At the HSE06+D3 level, CO2 (Pbcn) (remark: doubtful) shows a hole effective mass mh* harmonically averaged over directions of 3.468 m₀. At the r2SCAN-L level, Y3Rh2NiIn3 (P-62m) (remark: doubtful) shows a DOS near EF (about ±0.2 eV) of 0.578 states/eV per atom. At the PET-MAD-S 1.6 (machine-learned potential) level, Ag8In3Au (R3m) (remark: without LO-TO splitting) shows a highest Γ-point phonon frequency of 242 cm-1. At the DFT (PBEsol) level, ZrCo5 (F-43m) shows an atomic volume of 12.1 A^3/atom. According to DFT (PBEsol), CrNi3 (#47) (+1.5% biaxial (001) strain at constant perpendicular cell length) has an average distance from each atom to its closest neighbor of 2.424 Å, a smallest first-neighbour distance of nickel of 2.412 Å and a longest Ni bond length in the first coordination shell of 2.497 Å. At the WC level, Si2CN4 (#41) ((010) biaxial strain, ε = -3%) shows a hole effective mass mh* harmonically averaged over directions of 2.071 m₀. At the hybrid DFT (HSE06) level, Li7TaO6 (R3) (+0.75% shear strain between [0001] and [11-20]) shows an average distance from each atom to its closest neighbor of 1.916 Å, a smallest first-neighbour distance of lithium of 1.854 Å and a longest Li bond length in the first coordination shell of 2.067 Å. At the EAM (force field) level, Ta3Pd (#223) shows an arithmetic mean of the Voigt and Reuss shear moduli of 48.31 GPa, a VRH Young's modulus of 132.9 GPa, a c11 of 301.4 GPa, a c12 of 116.7 GPa, a c44 of 30.34 GPa and a Voigt-Reuss-Hill Poisson ratio ν_VRH of 0.376. According to DD-r2SCANH, C6H10Cl4N4Sn (#2) (pressure: 1 GPa) has a calculated Eg^dir of 3.698 eV. According to SevenNet-l3i5 (machine-learned potential), Ti3SiC (#63) has an enthalpy of formation of -0.87 eV/atom. According to HSE06+D3, Ge2H6Cl5SeTa (#36) has a calculated Eg of 3.56 eV. According to hybrid DFT (HSE06), LiAlS2 (#122) (remark: without LO-TO splitting) has a highest Γ-point phonon frequency of 443 cm-1. At the PET-OMat-S (machine-learned potential) level, Ru2CoPt4Cu (#123) ((001) biaxial strain, ε = -1.5%) shows a strain energy Es of 7.028 meV atom⁻¹ and a direction-averaged in-plane stress σip (positive for tension) of -5.558 GPa. At the DFT (r2SCAN) level, La2PdPtGa4Al8 (I4/mmm) shows a bulk modulus K of 99 GPa. At the DFT (PBEsol) level, Ir4Mn (C2/m) (at 2 GPa) shows a net magnetization of 0.00 μB per atom. According to DFT (PBEsol), ordered Si0.5Ge0.3Sn0.2 (#8) (uniaxially strained by +1.5% along [001], zero transverse strain) (remark: doubtful: the gap is so narrow that the bands may be crossed or inverted) has a calculated Eg of 0.03 eV. At the WC level, NaInGeS4 (I-4) shows an enthalpy of formation of -0.65 eV/atom. According to DFT (r2SCAN), In3GaAs2Sb2 (#25) (remark: without LO-TO splitting) has a highest Γ-point phonon frequency of 227 cm-1. According to DFT (PBEsol), GdScSi (#139) ((001) biaxial strain, ε = +3%) has a unit-cell edge length a of 4.292 Å, a c-axis length of 15.24 Å, a density of 5.449 g/cm^3, an average distance from each atom to its closest neighbor of 2.920 Å, a smallest first-neighbour distance of gadolinium of 3.013 Å and a longest Gd bond length in the first coordination shell of 3.135 Å. Experiment gives unstrained GdScSi (I4/mmm) a = 4.234, c = 15.443 Å (powder X-ray diffraction). According to MACE-MPA-0 (machine-learned potential), Ba3Sr3Ir3Al2Ga (#8) (uniaxial strain ∥ [010]: +0.8%) has an atomic volume of 35.5 A^3/atom. At the N12 level, LaBiO3 (C2/m) shows an enthalpy of formation of -2.29 eV/atom. At the LDA+SOC level, LuCu5 (#216) shows a DOS near EF (about ±0.2 eV) of 0.491 states/eV per atom. According to DFT-LDA, Hf2SnSe4Te2 (#12) has a DOS near EF (about ±0.2 eV) of 0.278 states/eV per atom. At the WC level, PuIn2 (#191) (remark: not the ground state) shows a DOS near EF (about ±0.2 eV) of 2.420 states/eV per atom, an average Fermi velocity of 1.565 10⁵ m/s, a spin polarization P close to the Fermi level of 74.52 % and a largest atomic spin magnetic moment of 5.107 μB. At the DFT (r2SCAN) level, Al2W2O7 (#12) (pressure: 5 GPa) shows a DOS near EF (about ±0.4 eV) of 0.210 states/eV per atom. At the hybrid DFT (HSE06) level, NiO2 (#141) shows a DOS near EF (about ±0.2 eV) of 0.106 states/eV per atom. At the DFT (r2SCAN) level, AlNbO4 (#63) shows an atomic volume of 11.7 A^3/atom. At the DFT (PBEsol) level, Cu2GeSSe2 (Cmc21) shows an enthalpy of formation of -0.26 eV/atom. According to MACE-MPA-0 (machine-learned potential), Fe5Si7 (I4mm) has a bulk modulus K of 148 GPa. At the SCAN+rVV10 level, Al5As3Se3 (Pmm2) (at 0.5 GPa) (remark: doubtful) shows a me* of 0.33 m₀. At the AM05 level, Al3AsSb2 (#8) (lattice parameters set to Ga3AsSb2 values) shows a calculated Eg of 0.00 eV. According to HLE17, Cs2HfBr5I (#107) ((110) biaxial strain, ε = +2%) has a calculated Eg of 2.92 eV.